At the PW91 level, the (0 1 0) facet of BeHgZnTe3 (#8) (6.4 Å thick film) shows an E_vac − E_VBM of 5.3 eV. At the MACE-MPA-0 (machine-learned potential) level, the (100) surface of LaNi2B2C (I4/mmm) (5.6 Å film) shows a surface energy σ of 1.6 J m⁻². At the PBEsol level, Au substituting for Cu (next to 2 Al, 6 Cu and 4 Ni) in NiCu2Al (#10) ((010) biaxial strain ε_∥ = +3.6% (ordered-cell indexing), 25% Au) shows a DOS near E_F (about ±0.4 eV) of 0.464 states/eV per atom. At the r2SCAN level, a nanosheet of 2H-WSSe (N = 4 layers) (remark: doubtful: the gap is so narrow that the bands may be crossed or inverted) shows a calculated bandgap of 0.0 eV. In the lab, WSSe (P3m1) shows an optical gap of 1.9 eV (film, 1 layer, 0 K, photoluminescence). According to PBEsol, In5Al3As2Sb6 (#6) has an average distance from As to its 4 nearest neighbors of 2.593 Å. At the PBE level, WReO6 (#123) shows a V/N of 14 Å3/atom. According to PBE, P substituting for Se in ordered PbS0.5Se0.5 (#166) (on 1 of 7 sublattice sites) has a substitution energy of 1.5 eV. According to LDA, the (1 1 0) facet of VCoSi (#216) (5.7 Å thick film) has a WF of 4.7 eV. At the PBE level, Ti8AlVC3N3 (#156) shows a V/N of 12 Å3/atom. At the AM05 level, the (11-20) facet of Zr4CN3 (#166) (8.2 Å thick film) (remark: doubtful: it includes the strain energy of another functional's geometry) shows a surface energy σ of 3.0 J m⁻². According to PBE+D3(BJ), the (1 0 0) facet of ordered Mg0.2Cd0.8Se (#119) (4.3 Å thick film) has an E_vac − E_CBM of 3.4 eV. According to optB88-vdW, Au substituting for Cu in NiCuSi (F-43m) (1 in 8) has a DOS near E_F (about ±0.4 eV) of 0.468 states/eV per atom. According to PBE, magnesium aluminum oxide spinel (remark: doubtful: it includes the strain energy of another functional's geometry) has a ΔH_f of -3.0 eV/atom. As measured, it has a formation enthalpy of -2299.9 kJ/mol (spinel). According to PBE, the (10-10) facet of L11 PtCu (5.5 Å thick film) has a WF of 5.1 eV. According to PBEsol, NbZrO4 (#115) (remark: doubtful) has a DOS near E_F (about ±0.4 eV) of 0.502 states/eV per atom. According to PBE, a nanosheet of ordered AlTe0.5Se0.5 (remark: doubtful) has an E_vac − E_VBM of 5.3 eV.